Compound & Symmetry & Case & Functional & Calculated band gap [eV] & measured \\
\hline
Pt3Pd3GeSi2 & Amm2 & - & rSCAN & 0.00 & - \\
SnSi5C6 & P3m1 & at p = 6 GPa & DFT-PBE & 0.60 & - \\
cubic CsPbF3 & Pm-3m & +1.5% [001] uniaxial strain & DFT (LDA) & 2.52 & - \\
GaTe & - & free-standing 2D crystal, at the lattice parameters of GaSe & PBE0@PBE & 2.15 & - \\
Ba2ScTaO6 & P4/mmm & (001)-plane biaxial strain: -3.6%, cell clamped out of plane & HSE06+D3(BJ)-ATM & 2.35 & unstrained Ba2ScTaO6 (Fm-3m): band gap = 4.66 eV (powder, diffuse reflectance) \\
Sn2GePb5 & P3m1 & +1.5% uniaxial strain along [0001], other dimensions held & DFT-PBEsol & 0.00 & - \\
α-quartz SiO2 & P3221 & -1.5% biaxial strain in the (0001) plane, other dimensions held & HSE06@PBE & 7.61 & unstrained SiO2 (quartz, P3121): band gap = 9.0 eV (approximate) \\
LaTiTaNbO8 & P2 & - & DFT-HSE06 & 2.14 & - \\
CaTiAsBr & Pmm2 & at the lattice parameters of CaTiAsI & DFT-PBE & 0.00 & - \\
CdZn2O3 & Cm & - & HSE06@PBE & 1.69 & - \\
Bi2ScAlO6 & P4/mmm & - & DFT-HSE06 & 1.84 & - \\
TlI & - & free-standing 2D crystal, in-plane εxx = εyy = +1.5% & PBE0@PBE & 4.22 & - \\
Na2LiInP2 & P-4m2 & - & HSE03 & 1.00 & - \\
TiW & Cmmm & -3% (001) biaxial strain & WC & 0.00 & - \\
SnGeSi2O8 & Pm & +0.75% biaxial strain in the (001) plane & r2SCAN+D3(BJ)-ATM & 3.18 & - \\
B2 RuGa & Pm-3m & - & DFT-PBE & 0.00 & - \\